Simulation summary

compound; space group; system; theory; remark; result; expt.
Ag2 Bi1 Ni3; P6̄m2; cell parameters taken from Ni₃In₂Bi; DFT-r2SCAN; -; lowest optical phonon at the zone centre (negative if imaginary) 38.68 cm⁻¹; -
Al1 Rb1 Si1; P6₃/mmc; cell parameters taken from KAlSi; M05-2X; -; calculated band gap 2.39 eV; -
Sr2PtH4; I4/mmm; -; LAK; -; volume 15.3 Å³/atom; -
Ga1 H1 P1 Rb1; P3m1; -; DFT-r2SCAN; -; electron effective mass 0.16 m_e; -
Ag1 Br3 Pb1; Pm; -; HSEsol; -; volume 36.0 Å³/atom; -
Ba1 Cu2 O2; I4₁/amd; at 6 GPa; WC; -; calculated band gap 1.47 eV; -
lithium hydrogen selenide; Cc; -0.8% uniaxial strain parallel to [001]; DFT-r2SCAN; -; "energy relative to the unstrained cell 0.093 meV/atom; uniaxial stress, positive in tension -0.204 GPa"; -
Cd5Mn3Se4Te4; R3m; on the lattice of Cd5Zn3Se4Te4; DFT-r2SCAN; -; magnetic moment 0.94 μB/atom; -
ordered Mg₀.₅Cd₀.₂₅Zn₀.₂₅Te; P4̄m2; -; DFT-r2SCAN; -; formation energy -0.80 eV/atom; -
Ba1 Cu2 Mg1; R3m; -; DFT-HSE06; -; lowest optical phonon at the zone centre (negative if imaginary) 54.19 cm⁻¹; -
Ag2 B1 C2; I4/mmm; -; PET-OMat-S (machine-learned potential); -; "shear modulus (Hill average) 19.92 GPa; Young's modulus (Hill average) 55.25 GPa; elastic constant C11 184.2 GPa; elastic constant C12 138.2 GPa; elastic constant C13 51.98 GPa; elastic constant C33 62.45 GPa"; -
ordered MgS₀.₈Te₀.₂; I4̄m2; (001) in-plane biaxial strain of +1.5%; SevenNet-0 (machine-learned potential); -; volume 25.3 Å³/atom; -
As4 Os1 Si4; P1; -; PET-OMAD-S (machine-learned potential); -; bulk modulus 105 GPa; -
As1 Mo1 P1; Cmc2₁; -2.25% equibiaxial strain in (001), other strain components zero; DFT-PBEsol; without LO-TO splitting; highest zone-center phonon 466 cm-1; -
Ta4P4TeSe3; C2; -; DFT-PBEsol; doubtful: it relaxed to a cell whose proportions differ from the given one's by over 8%; formation energy -0.67 eV/atom; -
Hf2 Ir1 O8 V1; Cmm2; -; PBEsol+DMFT; -; "largest lasting moment of a d shell in the paramagnet 0.166 μB; largest instantaneous moment of a d shell 1.536 μB"; -
B1 Ga1 In4 Sb6; C222; -; SOGGA11; -; density of states within about 0.4 eV of the Fermi level 0.115 states/eV per atom; -
Cu1 Hf1 Si2; P4/nmm; (001) in-plane biaxial strain of +2.4%; DFT-HSE06; -; lowest optical phonon at the zone centre (negative if imaginary) 102.7 cm⁻¹; -
ordered NaScSe₀.₅Te₁.₅; C2; cell parameters taken from Na₂Ga₂SeTe₃; DFT-PBEsol; without LO-TO splitting; highest zone-center phonon 297 cm-1; -
Ag1 I4 In1; I4̄; at 3 GPa; DFT-PBEsol; without LO-TO splitting; highest zone-center phonon 186 cm-1; -
ordered W₀.₂₅Mo₀.₇₅S₀.₂₅Se₁.₇₅; P3m1; at 4.5 GPa; GW (G0W0 from r2SCAN); -; calculated band gap 0.82 eV; -
Ba1 Co1 La1 O4; I4mm; -; DFT-r2SCAN; -; formation energy -2.61 eV/atom; -
Ca3 Co6 Lu2 Y1; Cmmm; -; DFT-PBEsol; -; volume 17.5 Å³/atom; -
Ga1 Nb1 O6 Sr2; I4/m; -; PET-OMAD-S (machine-learned potential); doubtful: the cell is unstable against strain in DFT; bulk modulus 164 GPa; -
ordered In₀.₆Al₀.₄N; R3m; -; DFT-r2SCAN; -; volume 13.5 Å³/atom; -
Ge1 Zr2; I4/mcm; -; HISS; -; volume 19.8 Å³/atom; -
Al1 Hf1 Pt1; P6₃/mmc; -; DFT-r2SCAN; -; volume 17.1 Å³/atom; -
Nb2C; P-3m1; +1.6% biaxial strain in the (10-10) plane; AM05; -; "density of states within about 0.2 eV of the Fermi level 0.428 states/eV per atom; mean Fermi velocity 4.036 10⁵ m/s; energy relative to the unstrained cell 5.161 meV/atom; mean in-plane stress, positive in tension 5.013 GPa"; -
C1 Ge1 Ti1 Zr1; P6̄m2; -; MACE-MPA-0 (machine-learned potential); -; "elastic constant C44 93.46 GPa; Poisson's ratio (Hill average) 0.273; longitudinal speed of sound in a polycrystal 6.355 km/s; transverse speed of sound in a polycrystal 3.549 km/s; elastic Debye temperature 477.6 K"; -
As3 B3 Ga1 P1; Cm; -; DFT-HSE06; -; calculated smallest direct gap 1.173 eV; -
Cl1 F2 K1; R3̄m; -; DFT-HSE06; -; calculated band gap 5.13 eV; -
Cl6 Cs2 In1 Li1; P3̄m1; -; r2SCAN-L; -; volume 28.2 Å³/atom; Cl6 Cs2 In1 Li1 (R-3m): volume 28.02 Å³/atom (diffraction)